Computed values

We ran r²SCAN+SOC on ordered CaIn0.8Al0.2 (space group P4/mmm, #123) and found that its average volume per atom is 28 Å3/atom.
We ran PET-OMat-S (machine-learned potential) on C2HfMoN2Ti2 (space group P1, #1) and found that its average volume per atom is 11 Å3/atom.
We ran mBEEF on Ga2P2Yb (space group P-3m1, #164) and found that its average volume per atom is 20 Å3/atom.
When CdCuNaS2 (space group P3m1, #156) (at 3 gigapascals) is calculated with DFT-HSE06, the average volume per atom is 19 Å3/atom.
When C3Cr5Ga2 (space group R-3m, #166) (at 12 gigapascals) is calculated with DFT-r2SCAN, the average volume per atom is 10 Å3/atom.
When HfTi2N3 (space group C2/m) (+0.5% biaxial strain in the (010) plane) is calculated with DFT-PBEsol, the average volume per atom is 10 Å3/atom.
When Hf3Pt2NiAl3 (space group P-62m) is calculated with PET-OMAD-S (machine-learned potential), the average volume per atom is 17 Å3/atom.
We ran DFT-PBEsol on AgCl7In2 (space group R-3m, #166) and found that its average volume per atom is 23 Å3/atom.
We ran HSE06+D3 on CSe2 (space group P42/mnm) and found that its average volume per atom is 36 Å3/atom.
We ran WC on In2TiF6 (space group C2/m) and found that its average volume per atom is 17 Å3/atom.
We ran DFT-r2SCAN on LaSrO2Br (space group I4mm) and found that its average volume per atom is 23 Å3/atom.
We ran DFT-HSE06 on Sc2VPO8 (space group I-4m2) and found that its average volume per atom is 11 Å3/atom.
We ran DFT-r2SCAN on AgCu3Ga4Pt8 (space group Immm, #71) and found that its average volume per atom is 14 Å3/atom.
We ran DFT-r2SCAN on Al3As3Ga4N4 (space group Imm2, #44) and found that its average volume per atom is 15 Å3/atom.
As measured, C6Cl4O2 (P21/c) at ambient pressure has a volume of 17.01 Å³/atom (100 K, diffraction). We ran HSE06+D3(BJ) on C6Cl4O2 (space group P21/c, #14) (at 1.5 gigapascals) and found that its average volume per atom is 15 Å3/atom.
When Cu2GeTe3 (copper germanium telluride) (space group Imm2, #44) is calculated with DFT-PBEsol, the average volume per atom is 26 Å3/atom.